DFT results

HSE06 run on tetragonal BaO2 finished: calculated E_g (direct) = 3.764 eV
LAK run on CuMnS2 in R-3m (remark: not the ground state) finished: calculated E_gap = 0.00 eV
HSE06 run on HfZrSe4, two-dimensional (2D) nanosheet (remark: doubtful: the step to a band edge, which was taken from another method's bands, may not hold here) finished: ionization potential (IP) = 5.97 eV
GGA-PBEsol run on GaAl7N8 in P3m1 finished: E_form = -1.41 eV per atom
HSE03 run on rhombohedral WNbCrN3 in R32 finished: total magnetic moment per atom = 0.34 μ_B/atom
r²SCAN run on tetragonal CuGeO2 in P4/nmm (remark: doubtful: it includes the strain energy of another functional's geometry) finished: E_form = -0.77 eV per atom
GGA-PBEsol run on cubic Mn6MgInC2 in Fm-3m, nonmagnetic calculation finished: mean density of states in a window of roughly ±0.2 eV centred on E_F = 1.941 states/eV per atom, energy referenced to the solution from a ferromagnetic initial guess = 177.4 meV per Mn atom
MEAM (force field) run on orthorhombic Fe3CoNi in Fmm2, (100) biaxial strain, ε = -1.2% finished: mean atomic volume = 11.5 Å3/atom
LDA run on Ag5CuIn2 in Pmm2 finished: mean density of states in a window of roughly ±0.2 eV centred on E_F = 0.341 states/eV per atom
LDA run on rhombohedral Cd3Mg4S4Se3 in R3m, (11-20) biaxial strain, ε = -1.2% finished: CBM effective mass = 0.16 m0
MACE-MPA-0 (machine-learned potential) run on cubic AgSn2 in Fm-3m finished: arithmetic mean of the Voigt and Reuss shear moduli = 9.53 GPa, VRH Young's modulus = 26.92 GPa, C11 = 71.58 GPa, C12 = 41.05 GPa, C44 = 6.88 GPa, Poisson's ratio from the Hill-averaged bulk and shear moduli = 0.412
GGA-PBEsol run on WTiSi2 in Pmc21, +2% biaxial strain in the (001) plane finished: calculated E_gap = 0.00 eV
HSE06@PBE run on matlockite-type BaFCl finished: calculated E_g (direct) = 6.868 eV
LDA run on cubic SrZrO3 finished: mean atomic volume = 13.7 Å3/atom; vs experiment: SrZrO3 (Pnma): volume 13.79 Å³/atom (diffraction)
GGA-PBE run on trigonal TaSi2CGe2 in P3m1, (0001) biaxial strain, ε = -1.5% finished: mean atomic volume = 17.6 Å3/atom
vdW-DF run on Cr5B2Si in I4/mcm finished: mean density of states in a window of roughly ±0.4 eV centred on E_F = 0.977 states/eV per atom
GGA-PBEsol run on trigonal InGaSb2N4 in P3m1, in the unit cell of InGaAl2N4 finished: mean density of states in a window of roughly ±0.2 eV centred on E_F = 0.192 states/eV per atom
GGA-PBEsol run on beta-AgI in P63mc finished: arithmetic mean of the Voigt and Reuss shear moduli = 6.38 GPa, VRH Young's modulus = 18.03 GPa, C11 = 42.93 GPa, C12 = 31.00 GPa, C13 = 28.03 GPa; vs experiment: shear modulus 4.4 GPa (β), Young's modulus 12 GPa (β), C11 29.3 GPa (wurtzite, 298 K), C12 21.3 GPa (295 K), C13 19.6 GPa (β, single crystal, 298 K, constant electric field)
MACE-MPA-0 (machine-learned potential) run on hexagonal BaHfS3 in P63/mmc finished: mean atomic volume = 26.2 Å3/atom
GGA-PBEsol run on tetragonal Mn2GaAlIn2 in P4mm (remark: not the ground state) finished: total magnetic moment per atom = 0.71 μ_B/atom
MS2 run on tetragonal PtPb3Se3Te in P4/mmm (remark: doubtful: it includes the strain energy of another functional's geometry) finished: E_form = -0.14 eV per atom
GGA-PBEsol run on tetragonal Hg7S5Se2 in I-4m2 (remark: doubtful) finished: c-axis length = 41.58 Å
GGA-PBE run on rutile HfO2, (001) biaxial strain, ε = -1.5% finished: energy difference ΔE with respect to the unstrained lattice = 6.725 meV/atom, mean in-plane stress (negative in compression) = -5.549 GPa
r²SCAN run on monoclinic Ta3SbN4O4 in Cm (remark: doubtful) finished: CBM effective mass = 0.95 m0
TPSS run on tetragonal Ba2AlTaO6 in P4/mmm (remark: doubtful) finished: CBM effective mass = 0.43 m0
LDA run on trigonal Rb4PtPdC4 in P-3m1, (0001) biaxial strain, ε = +1.5% finished: calculated E_gap = 1.20 eV
GGA-PBEsol run on orthorhombic Zr3Ag3Hg2 in Pmm2, at 4 GPa finished: calculated E_gap = 0.00 eV
LDA run on trigonal PbSi3C2Ge2 in P3m1 finished: mean atomic volume = 15.7 Å3/atom
PET-OMat-S (machine-learned potential) run on CaO, at 9 GPa finished: mean atomic volume = 13.2 Å3/atom; vs experiment: CaO (Fm-3m) at ambient pressure: volume 13.95 Å³/atom (298 K, diffraction)
r²SCAN run on PNbS4 in I-4, +2% biaxial strain in the (001) plane, other dimensions held (remark: without LO-TO splitting) finished: maximum zone-center phonon frequency (no LO-TO splitting) = 434 1/cm
SevenNet-0 (machine-learned potential) run on orthorhombic Ge2InNbO6 in Amm2 finished: lowest zone-centre optic mode frequency (negative when imaginary) = 66.04 1/cm
GGA-PBE run on zinc-blende GaAs in F-43m, +3% uniaxial strain along [110], other dimensions held finished: calculated E_gap = 0.00 eV; vs experiment: unstrained GaAs (zincblende, F-43m): band gap 1.42 eV (300 K, spectroscopic ellipsometry)